Calculated properties

According to r2SCAN, PbSi4C5 (P3m1) (remark: without LO-TO splitting) has a highest-frequency Γ mode without LO–TO splitting of 936 cm-1.

At the PBEsol level, BeCdGe2P4 (No. 82) shows a ΔEf of -0.15 eV per atom.

At the PBEsol level, Hf2TiSiO8 (No. 119) (under an applied pressure of 3 GPa) shows a lowest optical-branch frequency at the BZ center (negative for an imaginary mode) of 98.00 cm-1, a lattice thermal conductivity (κxx + κyy + κzz)/3 at 300 K of 5.504 W/m·K, a lattice thermal conductivity perpendicular to the c axis at 300 K of 5.449 W/m·K, a lattice contribution to the c-axis thermal conductivity at 300 K of 5.614 W/m·K and a Tr(κL)/3 at 300 K with zero isotopic mass variance of 5.517 W/m·K.

According to PBEsol, MoCu2 (No. 139) has a lowest optical-branch frequency at the BZ center (negative for an imaginary mode) of 156.9 cm-1, a phonon contribution to the basal-plane electrical resistivity at 300 K of 8.419 μΩ-cm, a phonon-induced electrical resistivity in the c direction at 300 K of 20.32 μΩ-cm, an electron-phonon coupling constant λ of 0.478 and an electron MFP at 300 K of 7.089 nm.

At the PBEsol level, Au2AgAl (No. 12) (constrained to the Au2AgZn lattice) shows a density of electronic states g(E) within roughly 0.2 eV on either side of the Fermi level of 0.248 states/eV per atom, a Fermi-surface average of vF of 9.700 10⁵ m/s, a direction-averaged Drude plasma frequency of 6.769 eV and a bulk resistivity × MFP, directional mean of 12.11 10⁻¹⁶ Ω m².

According to HSE06+BSE, CsAlSe2 (No. 40) has an index of refraction at 589 nm (excitons included) of 2.134.

According to PBEsol, ZrPd2Zn3 (No. 99) (remark: without LO-TO splitting) has a highest-frequency Γ mode without LO–TO splitting of 200 cm-1.

According to PET-MAD-S 1.6 (machine-learned potential), TiMoSi (No. 46) has a ΔEf of -0.60 eV per atom.

According to r2SCAN, FeBe3 (No. 123) (+0.8% [110] uniaxial strain) (remark: not the ground state) has a net spin moment of 0.00 μB per atom.

According to optB88-vdW, InGa2Si (No. 47) has a calculated electronic band gap of 0.00 eV.

At the PET-MAD-S 1.6 (machine-learned potential) level, AuLiCuPSe4 (No. 82) (+1% [001] uniaxial strain) shows an energy difference ΔE with respect to the unstrained lattice of 0.225 meV/atom and a σ (uniaxial, tension positive) of 0.327 GPa.

According to PBEsol, ordered Ba0.5Sr0.5HfO3 (No. 146) (under an applied pressure of 2.5 GPa) has a lowest optical-branch frequency at the BZ center (negative for an imaginary mode) of 107.8 cm-1, an average high-frequency dielectric constant of 4.090, a directionally averaged long-wavelength refractive index of 2.022 and a birefringence (ne − no) of -0.083.

At the PET-OMat-S (machine-learned potential) level, L21 TiCu2Al (-3% [110] uniaxial strain) shows a volume per atom of 13.5 A^3/atom. Experimentally, unstrained TiCu2Al (Fm-3m) has a volume of 13.66 Å³/atom (diffraction).

At the r2SCAN+SOC level, MnCu2Al Heusler alloy (No. 225) shows a density of electronic states g(E) within roughly 0.2 eV on either side of the Fermi level of 0.312 states/eV per atom, a highest spin moment of any atom of 3.819 Bohr magnetons and a largest orbital moment magnitude on any atom of 0.004 Bohr magnetons. Experiment gives it an ordered moment of 4 μB (Heusler, for Mn).

At the HSE06 level, Ti6BAs2 (No. 189) shows an elastic modulus C33 of 243.5 GPa, an elastic modulus C44 of 123.7 GPa, a Poisson's ratio (Voigt–Reuss–Hill average) of 0.218, a longitudinal wave velocity of the polycrystalline aggregate of 7.429 km/s, a vt (polycrystal) of 4.461 km/s and a ΘD (elastic) of 601.1 K.

According to PBEsol, Ca4PbO5 (I4/m) has a bulk elastic modulus of 111 GPa.

At the PBEsol level, YNiAgZn (No. 160) shows a ΘD (elastic) of 265.3 K.

At the PBEsol level, AgNi (No. 221) shows an elastic modulus C12 of 158.5 GPa, an elastic modulus C44 of 104.1 GPa, a highest spin moment of any atom of 0.192 Bohr magnetons and a Poisson's ratio (Voigt–Reuss–Hill average) of 0.403.

At the r2SCAN level, Ta2S5 (No. 15) shows a direction-averaged hole mass mh (harmonic mean) of 0.443 m₀.

According to PET-OMat-S (machine-learned potential), AgCuHgSiTe4 (No. 82) has a bulk elastic modulus of 42 GPa.

According to MACE-MPA-0+D3(BJ) (machine-learned potential), wolframite-type GaTaO4 ((001)-plane biaxial strain: +1.2%) (remark: without LO-TO splitting) has a highest-frequency Γ mode without LO–TO splitting of 796 cm-1.

At the rVV10 level, GaBr (No. 63) shows a volume per atom of 30.1 A^3/atom.

According to rMS-RPBEl, Pb3Cd2S5 (R-3m) (remark: doubtful) has an effective mass of electrons of 0.23 m₀.

At the r2SCAN+D3(BJ) level, NbW2S4Te2 (Cm) (at 1.5 GPa) shows a calculated electronic band gap of 0.00 eV.